{"formula": "In2GaF5", "sg": "I4mm", "case": "ε_[110] = +2%, uniaxial", "xc": "DFT-HSE06", "calculated electronic band gap [eV]": 3.38}
{"formula": "TaMo3", "sg": "Fm-3m", "xc": "r2SCAN+rVV10", "calculated electronic band gap [eV]": 0.00}
{"formula": "B3N2P", "sg": "C222", "xc": "GFN1-xTB (tight binding)", "calculated electronic band gap [eV]": 3.55}
{"formula": "Ta8Zr3Nb", "sg": "C2/m", "xc": "DFT-HSE06", "calculated electronic band gap [eV]": 0.00}
{"formula": "NaCl-type magnesium telluride", "xc": "GW (G0W0@r2SCAN)", "calculated electronic band gap [eV]": 1.51, "measured": "MgTe (phase not stated): band gap 3.49 eV"}
{"formula": "HfPt2S5Se", "sg": "P3m1", "xc": "HISS", "calculated electronic band gap [eV]": 0.90}
{"formula": "fcc copper", "case": "ε_[110] = +1%, uniaxial", "xc": "DFT-HSE06", "calculated electronic band gap [eV]": 0.00, "measured": "unstrained Cu (Fm-3m): band gap 0 eV (a metal, no gap)"}
{"formula": "SrCu3", "sg": "R-3m", "xc": "r2SCAN+SOC", "calculated electronic band gap [eV]": 0.00}
{"formula": "MgHg2Zn5Se8", "sg": "P3m1", "case": "fixed MgHg2Zn5S8 cell", "xc": "DFT-HSE06", "calculated electronic band gap [eV]": 1.43}
{"formula": "Pb3Zn2HgTe6", "sg": "C2/m", "case": "fixed Pb3Sn2HgTe6 cell", "xc": "DFT-HSE06", "calculated electronic band gap [eV]": 0.00}
{"formula": "AuAgBi4", "sg": "P4/mmm", "xc": "DFT-HSE06", "calculated electronic band gap [eV]": 0.00}
{"formula": "HfMo2Se5Te", "sg": "Cm", "xc": "mTASK", "calculated electronic band gap [eV]": 0.00}
{"formula": "ordered In0.5Al0.5P", "sg": "R3m", "xc": "HLE17", "calculated electronic band gap [eV]": 1.85, "measured": "In0.5Al0.5P (alloy, F-43m): smallest direct gap 2.69 eV (film, 5 K)"}
{"formula": "Zr3In2Si", "sg": "P4/mmm", "xc": "DFT-HSE06", "calculated electronic band gap [eV]": 0.00}
{"formula": "BiSbTe5", "sg": "Cm", "xc": "vdW-DF3-opt1", "remark": "doubtful: the gap is so narrow that the bands may be crossed or inverted", "calculated electronic band gap [eV]": 0.12}
{"formula": "yttrium(III) sulfide", "sg": "P-3m1", "xc": "rVV10", "calculated electronic band gap [eV]": 1.70, "measured": "Y2S3 (monoclinic, P21/m): band gap 2.58 eV"}
{"formula": "Rb2HgGeSe4", "sg": "I-42m", "xc": "DFT-HSE06", "calculated electronic band gap [eV]": 2.53}
{"formula": "SrCaNI", "sg": "R3m", "case": "fixed SrCaNBr cell", "xc": "DFT (LDA)", "calculated electronic band gap [eV]": 1.88}
{"formula": "Ga6Se5S", "sg": "P3m1", "case": "ε_[1-100] = +1.6%, uniaxial", "xc": "M11", "calculated electronic band gap [eV]": 5.95}
{"formula": "LiNbO3-type magnesium metasilicate", "case": "under 4.5 GPa pressure", "xc": "M06", "calculated electronic band gap [eV]": 8.77, "measured": "MgSiO3 (enstatite, Pbca) at ambient pressure: band gap 8.8 eV (300 K, normal-incidence specular reflectance)"}
{"formula": "In3AlN4", "sg": "Pm", "xc": "revPBE0", "calculated electronic band gap [eV]": 2.12}
{"formula": "ScAgCuSi", "sg": "F-43m", "xc": "HSEsol", "calculated electronic band gap [eV]": 0.00}
{"formula": "Al7P2As3Sb2", "sg": "R3m", "xc": "DFT-HSE06", "calculated electronic band gap [eV]": 0.94}
{"formula": "KNa2P", "sg": "Pmmn", "case": "(001) in-plane biaxial strain of +1.5%", "xc": "DFT-PBEsol", "calculated electronic band gap [eV]": 0.31}
{"formula": "Pb6CdSe7", "sg": "I4/mmm", "case": "(110) in-plane biaxial strain of +0.5%", "xc": "DFT-HSE06", "calculated electronic band gap [eV]": 0.98}
{"formula": "AlIn3S2Se4", "sg": "Cm", "case": "on the lattice of AlGa3S2Se4", "xc": "DD-r2SCANH+SOC", "calculated electronic band gap [eV]": 2.79}
{"formula": "Ge5Si", "sg": "P3m1", "xc": "DFT-HSE06", "calculated electronic band gap [eV]": 1.02}
{"formula": "ordered W0.5Mo0.5Co", "sg": "Cmmm", "xc": "DFT-r2SCAN", "calculated electronic band gap [eV]": 0.00}
{"formula": "Zn3Sc2Os", "sg": "P4/mmm", "case": "fixed Mg3Sc2Os cell", "xc": "vdW-DF3-opt1", "calculated electronic band gap [eV]": 0.00}
{"formula": "LiCa2PSe", "sg": "P4/mmm", "case": "(001)-plane biaxial strain: -4.5%, cell clamped out of plane", "xc": "DFT-HSE06", "calculated electronic band gap [eV]": 2.09}
{"formula": "Ti10PbSi", "sg": "C2/m", "xc": "HISS", "calculated electronic band gap [eV]": 0.00}
{"formula": "YCuOTe", "sg": "P4/nmm", "xc": "HISS", "calculated electronic band gap [eV]": 2.42}